* monoclinic TlBi2SbTe2I6 (C2, No. 5), (110) surface: r2SCAN+rVV10 specific surface energy 0.2 J m⁻²
* monoclinic Gd2Si2O7 (C2/m, No. 12), (110) surface: r2SCAN ionization potential 6.2 eV
* orthorhombic Mn8GeSbTe4 (Cmmm, No. 65): r2SCAN ΔE_f -0.4 eV atom⁻¹
* orthorhombic GdScO3: r2SCAN volume per atom 13 Å^3/atom [expt.: volume = 12.47 Å³/atom (diffraction)]